1. Al4W3Nb (Pm): r2SCAN+rVV10 average DOS within approximately ±0.2 eV of the Fermi level 0.425 states/eV per atom
2. AlGa3PN3 (Pm), -0.8% strain applied along the [100] axis: DFT-r2SCAN energy relative to the unstrained structure 0.776 meV atom⁻¹, applied uniaxial stress (σ > 0 for tension) -2.374 GPa
3. Sn3Sb2 (P-3m1): DFT-r2SCAN out-of-plane (c-axis) ρλ product 16.46 10⁻¹⁶ Ω m²
4. HfW (Fd-3m): DFT-r2SCAN (remark: without LO-TO splitting) ω_max(Γ) 163 cm⁻¹
5. Zn2CdMgSe4 (I-42m): MACE-MPA-0+D3(BJ) (machine-learned potential) Voigt–Reuss–Hill shear modulus 18.57 GPa, VRH Young's modulus 50.02 GPa, single-crystal elastic constant C11 66.34 GPa, single-crystal elastic constant C12 47.08 GPa, single-crystal elastic constant C13 47.94 GPa, single-crystal elastic constant C33 70.81 GPa
6. ordered In0.25Al0.75Sb (I-42m): MS2 (remark: doubtful: it includes the strain energy of another functional's geometry) E_f -0.18 eV atom⁻¹
7. BiGaMg2O6 (R3), -4.5% isotropic strain within the (10-10) plane: AM05 calculated direct band gap 1.661 eV
8. Sc2HfRh2 (P-3m1): SCAN E_f -0.88 eV atom⁻¹
9. Zr3Sn (I4/mmm): HISS calculated E_gap 0.00 eV [measured: Zr3Sn (A15, Pm-3n): band gap 0 eV (a metal, no gap)]
10. HgPbTe2 (Pmn21), under 1 GPa pressure: PBEsol+D3(BJ) volume 28.8 Å³ per atom
11. H4ZnO2Br2 (C2/m): SevenNet-0 (machine-learned potential) volume 15.8 Å³ per atom [measured: H4ZnO2Br2 (Immm): volume 15.95 Å³/atom (diffraction)]
12. In2Ir2B (Immm): DFT-r2SCAN unit-cell parameter a 3.315 Å, unit cell dimension b 5.599 Å, c-axis length 8.591 Å, theoretical density 13.01 g/cm³, mean nearest-neighbour distance 2.403 Å, min. Ir–1NN distance 2.121 Å
13. GaZn2AgBa (Imm2): MACE-MPA-0 (machine-learned potential) lowest q = 0 optical phonon frequency ν_opt (minus sign if imaginary) 41.65 cm⁻¹
14. Zn2Au3Sr (P6/mmm): HISS calculated E_gap 0.00 eV
15. Al4CdP4Te (R3m): TASK calculated direct band gap 2.203 eV
16. K5H4F (R-3m), sheared by +2.4% between the [0001] and [11-20] axes: DFT-HSE06 calculated direct band gap 4.744 eV, energy relative to the unstrained structure 0.507 meV atom⁻¹, shear stress component 0.308 GPa